CuCNO [R3m]
functional: MACE-MPA-0 (machine-learned potential)
volume per atom: 14 Å³ per atom

beta-quartz GeO2 [P6222]
functional: CHGNet 0.3.0 (machine-learned potential)
volume per atom: 17 Å³ per atom
measured: GeO2 (P42/mnm): volume = 9.22 Å³/atom (diffraction)

B<sub>4</sub>NbW [P-6m2]
functional: DFT (PBE)
volume per atom: 10 Å³ per atom

Co2Ni2SnGe [P3m1]
functional: DFT (PBEsol)
volume per atom: 12 Å³ per atom

Co<sub>2</sub>FeMn [P4mm], under uniaxial strain of -1% in the [100] direction
functional: WC
remark: doubtful
volume per atom: 10 Å³ per atom

AgF<sub>2</sub>Na [R-3m]
functional: PBE+D3
volume per atom: 14 Å³ per atom

I<sub>2</sub>LaP<sub>2</sub>Ta [R-3m]
functional: rev-vdW-DF2
volume per atom: 26 Å³ per atom

Br<sub>8</sub>SbV [P2], -4.5% equibiaxial strain in (010)
functional: SevenNet-l3i5+D3(BJ) (machine-learned potential)
volume per atom: 30 Å³ per atom

C15 W<sub>2</sub>Zr
functional: revPBE
volume per atom: 19 Å³ per atom
measured: volume = 18.40 Å³/atom (diffraction)

Pb<sub>3</sub>S<sub>8</sub>Si [R-3m]
functional: DFT-LDA
volume per atom: 23 Å³ per atom

AlB<sub>7</sub>N<sub>8</sub> [Cm]
functional: DFT (PBE)
volume per atom: 6 Å³ per atom

inverse perovskite InLa<sub>3</sub>N
functional: DFT (PBEsol)
volume per atom: 26 Å³ per atom
measured: volume = 26.96 Å³/atom (diffraction)

La2Ni2Ga3Al [Amm2], -3% biaxial strain in the (010) plane
functional: DFT (PBE)
volume per atom: 20 Å³ per atom

sulfur diiodide (SI<sub>2</sub>) [P4<sub>2</sub>/mnm]
functional: PET-OMat-S+D3(BJ) (machine-learned potential)
volume per atom: 37 Å³ per atom

ordered Ta<sub>0.5</sub>Nb<sub>0.5</sub>Mo [Cmm2]
functional: MACE-MPA-0 (machine-learned potential)
volume per atom: 17 Å³ per atom

BaCaZr2O6 [P4/mmm]
functional: rigid-ion Morse (force field)
volume per atom: 14 Å³ per atom

KLaTa2O6 [P4/mmm]
functional: DFT (PBEsol)
volume per atom: 13 Å³ per atom

IrNi<sub>3</sub>Si<sub>4</sub> [Pm]
functional: DFT-LDA
volume per atom: 12 Å³ per atom

ScGaO3 [Pm-3m]
functional: r2SCAN meta-GGA
volume per atom: 13 Å³ per atom

AlGa<sub>5</sub>N<sub>6</sub> [Amm2], at 1 GPa
functional: GFN1-xTB (tight binding)
volume per atom: 14 Å³ per atom

N<sub>2</sub>TaW [P3m1], +1.5% equibiaxial strain in (0001)
functional: SevenNet-0 (machine-learned potential)
volume per atom: 13 Å³ per atom

Cs5LiS6 [Amm2]
functional: SevenNet-0+D3(BJ) (machine-learned potential)
remark: doubtful: it relaxed to a cell whose proportions differ from the given one's by over 8%
volume per atom: 35 Å³ per atom

O<sub>7</sub>TaY<sub>3</sub> [Cmcm], at 4 GPa
functional: DFT (PBEsol)
volume per atom: 13 Å³ per atom
measured: O7TaY3 (C2221) at ambient pressure: volume = 13.17 Å³/atom (diffraction)

MoNbS<sub>3</sub>Se [P3m1]
functional: optB88-vdW
volume per atom: 20 Å³ per atom

Cu<sub>5</sub>Mo<sub>2</sub>Ti<sub>3</sub> [P3m1], at 10 GPa
functional: MACE-MPA-0 (machine-learned potential)
volume per atom: 13 Å³ per atom

Co<sub>2</sub>O<sub>3</sub>Sr [Cmmm], -0.8% equibiaxial strain in (010)
functional: DFT (PBE)
volume per atom: 13 Å³ per atom

GaIn<sub>2</sub>N<sub>4</sub>Sc [Cm]
functional: DFT (PBE)
volume per atom: 15 Å³ per atom

Br<sub>3</sub>Cl<sub>3</sub>K<sub>2</sub>Os [Fmm2]
functional: DFT (PBEsol)
volume per atom: 27 Å³ per atom

N<sub>3</sub>NbTa<sub>2</sub> [P-6]
functional: DFT-LDA
volume per atom: 11 Å³ per atom

hafnium disilicide (HfSi<sub>2</sub>) [I4/mmm]
functional: PET-OMAD-S (machine-learned potential)
volume per atom: 16 Å³ per atom
measured: HfSi2 (Cmcm): volume = 16.23 Å³/atom (diffraction)

ordered W<sub>0.5</sub>Mo<sub>0.5</sub> [Cmmm], -1% equibiaxial strain in (100)
functional: PET-OMat-S (machine-learned potential)
volume per atom: 16 Å³ per atom

cesium chloride (CsCl) [F-43m]
functional: DFT (PBEsol)
volume per atom: 56 Å³ per atom
measured: CsCl (Pm-3m): volume = 34.84 Å³/atom (diffraction)